Formula	Symmetry	System	Method	Remark	Result	experiment
MoSiC2	R3m	(11-20) surface, 4.7 Å film	DFT (PBE)	-	electronic density of states near the Fermi level (within about 0.2 eV) 0.394 states/eV per atom	-
MgPtO2	R-3m	(11-20) surface, 4.5 Å film	DFT (PBE)	-	electronic density of states near the Fermi level (within about 0.2 eV) 0.925 states/eV per atom	-
tetragonal CuSnO$_2$	P4mm, #99	two-dimensional structure, number of layers: 3	LDA+U	doubtful	electronic density of states near the Fermi level (within about 0.2 eV) 0.347 states/eV per atom	-
orthorhombic Pb$_3$Sn$_2$Se$_2$Te$_3$(010) slab	Imm2, #44	12.5 Å thick film	HSE06 hybrid DFT	-	computed energy gap 0.87 eV	-
hexagonal NbC	P$\bar{6}$m2, #187	-	r2SCAN meta-GGA	-	volume per atom 11.6 Å³/atom	NbC (Fm-3m): volume 11.16 Å³/atom (diffraction)
Cr$_2$GaC MAX phase(10$\bar{1}$0) slab	-	7.4 Å thick film	DFT (PBEsol)	-	mean distance to the closest neighbouring atom 2.085 Å; extent of the slab's atomic coordinates along the surface normal 6.420 Å; closest atom–atom distance 1.917 Å	-
monoclinic Hf$_4$ZrC$_5$(110) slab	C2/m, #12	9.3 Å thick film	DFT (PBE)	-	electronic density of states near the Fermi level (within about 0.2 eV) 0.231 states/eV per atom	-
cubic Ag$_2$O(111) slab	-	8.0 Å thick film	DFT-LDA	-	mean distance to the closest neighbouring atom 2.015 Å; extent of the slab's atomic coordinates along the surface normal 6.621 Å; closest atom–atom distance 1.988 Å	-
AgAu11In2Sn2	I4/mmm	-	DFT-LDA	doubtful	electronic density of states near the Fermi level (within about 0.4 eV) 0.321 states/eV per atom	-
trigonal MgCd$_2$Hg$_3$Te$_6$	P3m1, #156	neutral Te vacancy (next to 3 Hg and 1 Mg), 36-atom supercell, referenced to the pure elements	r2SCAN meta-GGA	-	E$_f$ 1.41 eV	-
orthorhombic FeGeSi	Ima2, #46	-	DFT (PBEsol)	-	ΔE$_f$ -0.26 eV/atom	-
rhombohedral TiSn$_3$S$_7$Te	R3m, #160	neutral S vacancy (site 3 of 3), supercell of 24 atoms	DFT (PBEsol)	doubtful	net magnetic moment of the simulation cell (spin only) 0.255 μ_B; maximum spin magnetic moment on a single atom 0.064 μ_B	-
Ga$_3$Al$_2$Sb$_5$	-	(11$\bar{2}$0) slab, thickness ≈ 9 Å, indexed as {110} in the underlying cubic cell, Bi substituted for the outermost Sb	PW91	-	E$_{vac}$ − E$_{CBM}$ 3.51 eV	-
orthorhombic TiSi	Cmmm, #65	-	DFT (PBE)	-	a-axis lattice constant 3.641 Å; b 4.220 Å; c-axis lattice parameter 3.802 Å; calculated density 4.318 g/cm3; mean distance to the closest neighbouring atom 2.632 Å; closest atom–atom distance 2.632 Å	TiSi (Pnma): density 4.21 g/cm³ (X-ray)
Sn4S7Se	Pm	sheet, 2 layers	optB88-vdW	doubtful	E$_{vac}$ − E$_{CBM}$ 5.45 eV	-
orthorhombic FeB$_4$(010) slab	-	5.3 Å thick film	DFT (PBE)	doubtful	work function φ 5.88 eV	-